Compound & Symmetry & Functional & Remark & Mean atomic volume [Å³ per atom] & expt. \\
\hline
ordered WGe0.5Si1.5 & Amm2 & PBE & - & 14 & - \\
ordered Sn0.125Si0.375Ge0.5 & P-43m & PBEsol & - & 23 & - \\
GeSi2 & P3m1 & PET-OMat-S (machine-learned potential) & - & 21 & - \\
antifluorite Rb2Se & Fm-3m & r2SCAN & - & 43 & volume = 42.97 Å³/atom (diffraction) \\
TiCo2Al2 & I4mm & PBEsol & - & 12 & - \\
wurtzite GaN & P63mc & PET-OMAD-S+D3(BJ) (machine-learned potential) & - & 11 & volume = 11.52 Å³/atom (diffraction) \\
SnGeO4 & P21/c & rigid-ion Morse (force field) & - & 10 & - \\
BaSrTi2O6 (BST 50/50) & I4mm & MACE-MPA-0 (machine-learned potential) & - & 13 & - \\
Zn4S3Se & Amm2 & MACE-MPA-0 (machine-learned potential) & - & 21 & - \\
AlGa5NP2As3 & Cm & PET-MAD-S 1.6 (machine-learned potential) & - & 20 & - \\
TaNbAs2Sb2 & Cm & PET-OMat-S (machine-learned potential) & - & 21 & - \\
BaSrF2I2 & P2_1/m & PBEsol & - & 34 & - \\
alpha-TiCl3 & R-3 & rev-vdW-DF2 & - & 22 & volume = 24.04 Å³/atom (diffraction) \\
SnSi5C6 & Cm & PBE & - & 11 & - \\
ordered Sn0.125Si0.25Ge0.625 & P-42m & r2SCAN & - & 23 & - \\
La3LuZr4O14 & R-3m & PBEsol & - & 14 & - \\
SeS5 & C2 & PET-OMat-S+D3(BJ) (machine-learned potential) & - & 23 & - \\
tellurobismuthite (dibismuth tritelluride) & - & rev-vdW-DF2 & - & 35 & volume = 33.87 Å³/atom (diffraction) \\
NbRu2Al & Fm-3m & PBEsol & - & 14 & volume = 14.43 Å³/atom (diffraction) \\
CuO (copper monoxide) & P4_2/mmc & PBE & - & 11 & CuO (C2/c): volume = 10.13 Å³/atom (diffraction) \\
FeCu4Al5 & C2/m & EAM (force field) & doubtful: it relaxed to a cell whose proportions differ from the given one's by over 8% & 15 & - \\
ZrMoN2 & P-6m2 & PBEsol & - & 11 & - \\
Al12P9Sb2As & Cm & r2SCAN & - & 22 & - \\
LiCa4B3N6 & Im-3m & PBEsol & - & 12 & volume = 12.86 Å³/atom (diffraction) \\